DFT results

According to DFT-PBEsol, AgZnSH in No. 166 has a mean atomic volume of 14.7 Å^3/atom.

According to HISS+SOC, LiPd2Sn in Fm-3m has a mean atomic volume of 15.5 Å^3/atom. Experimentally, it has a volume of 15.36 Å³/atom (diffraction).

At the DFT-PBEsol level, Rb2BaCd2O4 in C2/m shows a mean atomic volume of 20.7 Å^3/atom.

According to r2SCANh, Hg6Se4TeS in No. 8 has a mean atomic volume of 29.6 Å^3/atom.

According to DFT (r2SCAN), Mg2Zn2STe3 in Pmm2 (+2% uniaxial strain along [100]) has a mean atomic volume of 28.6 Å^3/atom.

According to vdW-DF2, Cd3ZnSe4 in No. 215 has a mean atomic volume of 30.6 Å^3/atom.

At the TM level, B3AlAsSb3 in No. 160 shows a mean atomic volume of 18.9 Å^3/atom.

At the PET-MAD-S 1.6 (machine-learned potential) level, YRh2Ga2 in No. 69 shows a mean atomic volume of 17.5 Å^3/atom.